DFT results

Crystal & Symmetry & Case & expt. & Theory & Volume [A^3/atom] \\
\hline
hexagonal Au3BCa & P-6m2 & - & - & MACE-MPA-0 (machine-learned potential) & 18.3 \\
rhombohedral Pb2S3SeSn2 & R-3m & under uniaxial strain of -3% in the [0001] direction & - & PBEsol & 25.1 \\
rhombohedral C2NbTi & R3m & - & - & r2SCAN & 10.9 \\
D019 Co3W & P6_3/mmc & under uniaxial strain of -3% in the [0001] direction & unstrained Co3W (P63/mmc): volume 11.69 Å³/atom (diffraction) & r²SCAN+rVV10 & 11.0 \\
tau-AlMn & - & -2.4% isotropic strain within the (110) plane & - & r2SCAN & 13.1 \\
Mg3Zn3S2Te4 & P1 & - & - & HISS & 27.3 \\
trigonal H6Li2O6Pt & P-3 & -1.5% isotropic strain within the (0001) plane & - & HSE06+D3 & 7.1 \\
orthorhombic AgAlZn2 & Pmmn & - & - & r2SCAN & 15.4 \\
Nb2AlC & R-3m & - & - & r²SCAN+D3(BJ) & 14.6 \\
tetragonal AgAsSc2Se2 & I-4m2 & - & - & PET-OMat-S (machine-learned potential) & 28.3 \\
trigonal CSi3 & P-3m1 & under uniaxial strain of +2% in the [11-20] direction & - & HSE12s & 14.7 \\
Mg6ZnGa & I4/mmm & - & - & PBEsol & 20.2 \\
rhombohedral BaBiO3 & - & under uniaxial strain of -1.6% in the [0001] direction & unstrained BaBiO3 (R-3): volume 16.52 Å³/atom (diffraction) & rMS-RPBEl & 17.0 \\
trigonal GeS2Zn & P3m1 & - & - & LDA & 19.2 \\
tetragonal CIn2S & P-4m2 & - & - & PET-OMAD-S+D3(BJ) (machine-learned potential) & 20.0 \\
Sn7Ge3Pb2 & P3m1 & - & - & r2SCAN & 33.1 \\
orthorhombic CsGeHgRbSe4 & I222 & - & - & WC & 30.4 \\
tetragonal Mn2P & I4/mcm & - & Mn2P (P-62m): volume 12.26 Å³/atom (diffraction) & BLYP & 11.5 \\
MgTiPtIr & F-43m & - & - & SOGGA11 & 15.4 \\
trigonal AlN3P3Sb5 & P3m1 & - & - & HSE06 & 25.6 \\
rhombohedral Cr3FeMo2 & R-3m & at 12 gigapascals & - & r2SCAN & 12.1 \\
tetragonal Br2Cl2CsMgRb & I4mm & - & - & r2SCAN & 32.4 \\
orthorhombic As2Ga3P & Cmc2_1 & - & - & GFN1-xTB (tight binding) & 23.5 \\
rhombohedral AuLaO2 & R-3m & - & - & r2SCAN & 19.4 \\
tetragonal GeInPt5 & P4/mmm & - & - & PBEsol & 16.1 \\
IrGaS & Pmn21 & - & - & r2SCAN & 16.3 \\
Pb4STe3 & R3m & - & - & PBEsol & 40.6 \\
monoclinic CN2Ta2W & Cm & - & - & r2SCAN & 10.7 \\
monoclinic BiGeSeTe2 & C2 & -0.5% isotropic strain within the (001) plane & - & r²SCAN+D3(BJ) & 32.1 \\
tetragonal CdHNa2Sb & P4/mmm & - & - & vdW-DF2 & 22.2 \\
rhombohedral Au3InSc4 & R-3m & +1% isotropic strain within the (10-10) plane & - & HSE06 & 20.4 \\
orthorhombic CSiSn & Imm2 & -1.2% isotropic strain within the (001) plane & - & PBEsol & 16.8 \\